According to r2SCAN, tetragonal LiTi$_{2}$Al$_{3}$ in P4/mmm has a ρ$_{calc}$ of 3.25 g cm⁻³, an energy above the convex hull of competing phases of 40 meV per atom, a cohesive energy per atom of 3.96 eV per atom and a total DOS at the Fermi energy of 0.53 per eV per atom.

According to r2SCAN, YBi2O4Br in P4/mmm has a Fröhlich coupling constant for electrons of 1.41, an electron Fröhlich polaron binding energy E$_{pol}$ of 62.7 meV, a Fröhlich polaron mass for electrons of 0.344 m₀, a hole Fröhlich coupling constant α of 2.77, a hole Fröhlich polaron binding energy E$_{pol}$ of 128.0 meV and a high-frequency dielectric constant ε$_{∞}$ used in the polaron model of 5.35.

According to r2SCAN, the (001) surface plane of tetragonal V$_{5}$SiC$_{2}$ in I4/mcm has a work function φ of 4.76 eV.

According to r2SCAN, cubic Co$_{21}$Ga$_{2}$B$_{6}$ in Fm-3m has an elongation of the equilibrium crystal shape of 1, an ECS flatness of 1, an average surface energy γ$_{avg}$ of the Wulff particle of 2.33 J/m^2, a formation energy of a 5 nm nanoparticle of 0.064 eV per atom, a sphericity of the equilibrium crystal shape of 0.96 and an area fraction of {100} facets in the Wulff shape of 21 %.

At the r2SCAN level, a neutral K-site vacancy in monoclinic KAuHg in C2/m shows a vacancy-induced change in total magnetic moment of 0.00 μB.

According to HSE06, GeSi31O64 in C2 has a calculated E$_{g}$ of 7.37 eV.

At the r2SCAN level, monoclinic La$_{6}$CoPd$_{2}$ in P2$_{1}$/c shows an atomic volume of 30.5 Å^3/atom.

According to r2SCAN, SmPd3Se4 in Pm-3n has an E$_{form}$ of -0.93 eV per atom.

According to HSE06, CrVO4-type InVO$_{4}$ has a calculated direct band gap of 4.71 eV.

According to r2SCAN+rVV10, the (511) surface plane of cubic Re$_{4}$As$_{5}$S$_{4}$ in F-43m has a specific surface energy of 1.15 J/m^2.

According to r2SCAN+rVV10, cubic Mg$_{3}$CdTe$_{4}$ in P-43m has an atomic volume of 33.7 Å^3/atom.

According to the study of adsorption in HSE06 (starting from r2SCAN's structures), the (100) surface plane of tetragonal CuInSiTe$_{4}$ in I-4 has an E$_{ads}$ of CO (HSE06) of -0.58 eV.

According to r2SCAN, the (21-30) surface plane of hexagonal Fe$_{3}$GaSi$_{2}$ in P6/mmm has a specific surface energy of 2.06 J/m^2.

According to HSE06, monoclinic Cu$_{2}$HgSiSeS$_{3}$ in Cm has a lowest antisite pair formation energy of 0.35 eV.

According to r2SCAN, cubic Nb$_{3}$Mo$_{5}$ in Im-3m has a magnetization M of 0.00 μB/atom.

According to r2SCAN+rVV10, caesium chlorochromate in P21/c, No. 14 has an average surface energy γ$_{avg}$ of the Wulff particle of 0.20 J/m^2, a proportion of the equilibrium particle surface occupied by the dominant facet type of 31 %, an ECS flatness of 1.22, an elongation of the equilibrium crystal shape of 1.33, a sphericity of the equilibrium crystal shape of 0.90 and a formation energy of a 5 nm nanoparticle of -1.908 eV per atom.

At the r2SCAN level, rhombohedral YSb$_{3}$Se$_{6}$ in R3m shows a magnetization M of 0.00 μB/atom.

At the the study of a defect (r2SCAN+rVV10, against HSE06's band edges) level, In substituting for Ge in tetragonal Ag$_{2}$MgGeSe$_{4}$ in I-4 shows a defect formation energy for a midgap Fermi level, minimized over the allowed atomic chemical potentials of 0.63 eV.

According to r2SCAN, the (010) surface plane of orthorhombic SrTeO$_{4}$ in Pbcn has a specific surface energy of 0.68 J/m^2.

According to r2SCANh, Mg16ZrSn15O48 in R3 has a calculated E$_{g}$ of 4.57 eV.

According to r2SCAN, trigonal BaSrLa$_{8}$Si$_{6}$O$_{26}$ in P3 has a shear modulus of 55 GPa and a modulus of elasticity in tension of 144 GPa.

At the r2SCAN level, VFe in Pm-3m shows a bulk modulus B of 108 GPa. Measurements on it find a bulk modulus of 176 GPa (ultrasonic pulse-echo).

According to r2SCAN+rVV10, the (310) surface plane of monoclinic Co$_{7}$Pt$_{3}$ in C2/m has a specific surface energy of 2.53 J/m^2.

At the r2SCAN level, orthorhombic Ta$_{6}$V$_{3}$Ni$_{3}$C$_{2}$ in Imm2 shows a magnetization M of 0.00 μB/atom.

According to r2SCAN+rVV10, orthorhombic MgNi$_{2}$Bi$_{4}$ in Cmcm has an E$_{form}$ of -0.12 eV per atom.

At the r2SCAN level, a neutral Co-site vacancy in D019 Co$_{3}$Pt shows a vacancy-induced change in total magnetic moment of -1.05 μB.

At the HSE06 level, orthorhombic ZrSnTe$_{4}$ in Cmc2$_{1}$ shows a calculated E$_{g}$ of 0.73 eV.

At the r2SCAN level, the (10-14) surface of MgSn(BO3)2 in R-3 (atoms: as cut) shows an ionization energy (IE) calculated with a semilocal XC functional of 7.69 eV and a semi-local DFT electron affinity (EA) of 2.96 eV.

According to r2SCAN, Ti3Ir3Al2 in R3m has a magnetization M of 0.00 μB/atom.

According to r2SCAN+U, triclinic Bi$_{3}$V$_{16}$O$_{32}$ in P1 (remark: the magnetic order is undecided) has a magnetization M of 0.45 μB/atom.

At the r2SCAN+rVV10 level, RuMo7Se16 in P1 shows a largest atom-resolved magnetic moment of 0.57 μB, a magnetic polarization J of 0.00 T and an E(lowest non-FM order) − E(FM) of -6 meV per magnetic atom.

At the HSE06 level, Cd2OS in I-42d shows a calculated direct band gap of 1.32 eV, a calculated fundamental gap including spin–orbit effects of 1.32 eV, a ρ$_{calc}$ of 5.58 g cm⁻³ and an energy above the convex hull of competing phases of 46 meV per atom.